First-principles data

1. CuRhO2 (P63/mmc): DD-r²SCANH with spin-orbit coupling calculated band gap 1.87 eV [experimental value: CuRhO2 (R-3m): optical gap 1.9 eV (roughly, at an unstated temperature, by diffuse reflectance, on a powder)]
2. NaAuS (Cmcm, No. 63): HSE06 calculated band gap 2.99 eV
3. PtI2Br2 (I4/mmm, No. 139): HSE06 calculated band gap 0.00 eV
4. Ba2PbWO6 (C2/m, No. 12): HSE06 calculated band gap 3.01 eV
5. Rb6OSe2 (Fm-3m, No. 225): HSE06+D3 calculated band gap 2.65 eV
6. CsLiMoO4 (lithium cesium molybdate) (F-43m, No. 216): HSE06 calculated band gap 5.98 eV [experimental value: optical gap 4.2 eV (single crystal, optical absorption edge)]
7. Sr2H2IBr (P21/m): DD-r²SCANH with spin-orbit coupling calculated band gap 5.36 eV
8. CsLiI2 (Cmc21): G0W0 with spin-orbit coupling calculated band gap 6.14 eV
9. RbGeBr3 (rubidium germanium tribromide) (R3m, No. 160): optB86b-vdW calculated band gap 0.61 eV [experimental value: RbGeBr3 (perovskite): band gap 2.74 eV]
10. Rb2NiF6 (rubidium hexafluoronickelate(IV)) (Fm-3m, No. 225): HSE06 calculated band gap 4.66 eV
11. K2Al2Sb2O7 (P-3m1): HSE06 calculated band gap 4.45 eV
12. ZnAs2 (zinc diarsenide) (I4_122, No. 98): HSE06 calculated band gap 1.07 eV [experimental value: ZnAs2 (P21/c): band gap 1.05 eV (a direct gap, at an unstated temperature, from exciton absorption spectra)]
13. Na5BaPbBi (R3m, No. 160): HSE06 calculated band gap 0.00 eV
14. Ba4PtGa2 (P-3m1): r2SCAN calculated band gap 0.00 eV
15. AgOCN (silver isocyanate) (P2_1/m, No. 11): HSE06 calculated band gap 4.44 eV
16. Sr3Zn3Sb4 (I-43d, No. 220): HSE06 calculated band gap 0.87 eV
17. CsTa(PO4)2 (P-3, No. 147): HSE06 calculated band gap 5.39 eV
18. wolframite-type zinc tungsten oxide: DD-r²SCANH with spin-orbit coupling calculated band gap 5.01 eV
19. LiHf2N3 (Cmce): HSE06 calculated band gap 1.40 eV
20. K2NaAlAs2 (Ibam): HSE06 calculated band gap 1.95 eV
21. wolframite indium orthotantalate (P2/c, No. 13): TASK calculated band gap 4.99 eV
22. MgHgSe2 (P-4m2): HSE06 calculated band gap 1.51 eV
23. vacancy-ordered double perovskite cesium hexachlorostannate(IV): HSE06 calculated band gap 3.94 eV [experimental value: band gap 3.9 eV (vacancy-ordered double perovskite)]
24. Li11Si6As5Te22 (C2): HSE06 calculated band gap 1.56 eV